DFT results

Within LDA, Au1 In1 Te2 (P3m1) is found to have a mean atomic volume of 31.7 Å^3/atom. Within r2SCAN+D3(BJ), Bi1 Sb1 Se1 Te2 (C2/m) (-0.8% biaxial strain in the (100) plane) is found to have a mean atomic volume of 31.7 Å^3/atom. Within PBEsol, Ge3Si3N8 (R-3m) is found to have a mean atomic volume of 9.1 Å^3/atom. Ag3CdNiSe4 (P-43m) (no spin) was studied in RPBE, where its mean atomic volume equals 26.3 Å^3/atom. Within PBEsol, Be1 Co2 Ti1 (Fm-3m) (+0.75% biaxial strain in the (110) plane) is found to have a mean atomic volume of 10.6 Å^3/atom. Within PBEsol, Y2Pd2Pb (P4/mbm) is found to have a mean atomic volume of 21.8 Å^3/atom. Experiment gives it a volume of 21.95 Å³/atom (diffraction). Within MACE-MPA-0 (machine-learned potential), EuRu2GaAs (I4mm) is found to have a mean atomic volume of 19.0 Å^3/atom. Within GFN1-xTB (tight binding), zinc-blende SiGe (F-43m) (at 6 GPa) is found to have a mean atomic volume of 21.7 Å^3/atom. Co1 Ni2 Ru1 Si8 (Cmmm) (at 4 GPa) was studied in GFN1-xTB (tight binding), where its mean atomic volume equals 14.4 Å^3/atom. Within PET-OMat-S+D3(BJ) (machine-learned potential), S1 Se1 Sn1 (P6₃mc) (-0.8% biaxial strain in the (0001) plane) is found to have a mean atomic volume of 23.9 Å^3/atom. Al1 Ga1 In2 Sb4 (R3m) was studied in MACE-MPA-0 (machine-learned potential), where its mean atomic volume equals 32.9 Å^3/atom. Within PBEsol, Ga2 In1 N6 Sc3 (P3m1) (-3.6% biaxial strain in the (0001) plane) is found to have a mean atomic volume of 10.2 Å^3/atom. Within PBE, vacancy-ordered double perovskite Cs₂SnCl₆ is found to have a mean atomic volume of 34.4 Å^3/atom. As measured, it has a volume of 30.77 Å³/atom (diffraction). cubic Li₃Bi was studied in PET-OMat-S (machine-learned potential), where its mean atomic volume equals 19.0 Å^3/atom. AgGaO2 (P4/mmm) was studied in vdW-DF-C09, where its mean atomic volume equals 12.6 Å^3/atom. When AgGaO2 (Pna21) is measured, the volume is 13.59 Å³/atom (293 K, diffraction). Ca1 Cd1 O2 (P4/mmm) was studied in PET-OMat-S (machine-learned potential), where its mean atomic volume equals 13.9 Å^3/atom. Within PBEsol, Al4 Ni3 Pt1 (P4/mmm) is found to have a mean atomic volume of 12.4 Å^3/atom. cubic SrSnO3 (Pm-3m) (+2% uniaxial strain along [001]) was studied in PET-MAD-S 1.6+D3(BJ) (machine-learned potential), where its mean atomic volume equals 13.4 Å^3/atom. As measured, unstrained SrSnO3 (Pnma) has a volume of 13.07 Å³/atom (diffraction). Within PET-MAD-S 1.6 (machine-learned potential), Ga1 O4 V2 (Fd-3m) (+1% biaxial strain in the (110) plane) is found to have a mean atomic volume of 10.1 Å^3/atom. Within rVV10, Bi2 Ge1 Te4 (R3m) (-1.5% biaxial strain in the (0001) plane) is found to have a mean atomic volume of 33.7 Å^3/atom. Experimentally, unstrained Bi2 Ge1 Te4 (R-3m) has a volume of 29.61 Å³/atom (diffraction). In1 Sb1 Se3 (R3m) (at 4 GPa) was studied in PBEsol, where its mean atomic volume equals 22.9 Å^3/atom. Within PET-MAD-S 1.6 (machine-learned potential), Cl9 Cs1 W3 (P-3) (+0.8% biaxial strain in the (0001) plane) is found to have a mean atomic volume of 26.5 Å^3/atom. Pt7Sb (Fm-3m) was studied in PBEsol, where its mean atomic volume equals 15.7 Å^3/atom. VSn2S6 (P-3m1) was studied in PBE+D3(BJ), where its mean atomic volume equals 20.6 Å^3/atom. In1 Lu2 N4 Sc1 (I-4m2) (-2.25% biaxial strain in the (110) plane) was studied in MACE-MPA-0 (machine-learned potential), where its mean atomic volume equals 12.2 Å^3/atom. Within revPBE+D3, S (P3221) (at 3 GPa) is found to have a mean atomic volume of 20.2 Å^3/atom. When S (Fddd) at ambient pressure is measured, the volume is 26.15 Å³/atom (293 K, diffraction). Within MACE-MPA-0 (machine-learned potential), Hf1 O4 Zr1 (Pc) (+1% biaxial strain in the (100) plane) is found to have a mean atomic volume of 12.2 Å^3/atom. Within PBEsol, Ge1 O6 Si2 (C2) (-1.5% biaxial strain in the (001) plane) is found to have a mean atomic volume of 12.7 Å^3/atom. O6 Pb2 Ti1 Zr1 (I4mm) was studied in PBE, where its mean atomic volume equals 14.0 Å^3/atom. Bi-IV (Cmce) (-0.75% biaxial strain in the (100) plane) was studied in PBEsol, where its mean atomic volume equals 30.5 Å^3/atom. Experimentally, unstrained Bi (R-3m) has a volume of 34.99 Å³/atom (4 K, diffraction). Within PBE+D3(BJ), Ga2 S1 Se3 Tl2 (P3m1) is found to have a mean atomic volume of 26.6 Å^3/atom. Cd1 Hg2 Te4 Zn1 (P-42m) (+2% uniaxial strain along [001]) was studied in CHGNet 0.3.0 (machine-learned potential), where its mean atomic volume equals 34.9 Å^3/atom.